Simulation summary

Task: estimate the rSCAN result for TlHBr2 [I4/mcm] (remark: doubtful: it includes the strain energy of another functional's geometry).
Answer: formation enthalpy -0.7 eV atom⁻¹

Task: estimate the DFT-LDA result for WMo₂S₂Se₂Te₂ [P3m1] (-3% equibiaxial strain in (0001)) (remark: doubtful: the gap is so narrow that the bands may be crossed or inverted).
Answer: calculated minimum direct band gap 0.671 eV

Measurements on C10H22Cl4Se2Sn (C2/c) at ambient pressure find a volume of 11.67 Å³/atom (120 K, diffraction).
Task: estimate the rVV10 result for C₁₀H₂₂Cl₄Se₂Sn [C2/c] (at 2 gigapascals).
Answer: volume per atom 10 Å^3/atom

Task: estimate the GGA-PBEsol result for Pt₇Al [Fm3̄m] (+3% [111] uniaxial strain).
Answer: ΔE vs. the undeformed cell 9.488 meV/atom and σ (uniaxial, tension positive) 7.040 GPa

Task: estimate the DFT-LDA result for GaAl₃P₃Sb [R3m].
Answer: bulk elastic modulus 78 GPa

Task: estimate the TASK result for Ni₂Pd₂GeSi [P4/mmm].
Answer: calculated band gap E_g 0.0 eV

Q: What does GGA-PBEsol give for ZrFe₂In [P4/mmm] (remark: without LO-TO splitting)?
A: The highest Γ-point phonon frequency is 255 cm^-1.

Q: What does r²SCAN+D3(BJ)-ATM give for C₆H₈N₂O₂ [P2₁/c]?
A: The calculated band gap E_g is 2.4 eV.

Q: What does GGA-PBEsol give for Cs2MoBr5I [I4mm]?
A: The formation enthalpy is -1.3 eV atom⁻¹.

Experiment gives unstrained NaSbO3 (brizziite, R-3) a density of 4.95 g/cm³ (calculated from X-ray cell).
Q: What does r2SCAN meta-GGA give for NaSbO₃ [Cmcm] (+2% [010] uniaxial strain)?
A: The a is 7.620 Å, the b is 7.871 Å, the unit-cell edge length c is 7.694 Å, the D_calc is 5.549 g/cm3, the average nearest-neighbor distance is 2.061 Å and the minimum distance from Sb to its nearest neighbors is 1.971 Å.

Q: What does r2SCAN meta-GGA give for MgZnSe2 [P3m1] (+3% uniaxial strain along [0001])?
A: The CBM effective mass is 0.16 m0.

Task: estimate the GGA-PBEsol result for AgNi₃Cu₂ [P3̄m1] (at the lattice parameters of CoNi₃Cu₂).
Answer: polycrystalline shear wave velocity 2.975 km s⁻¹ and Debye temperature from elastic constants 452.1 K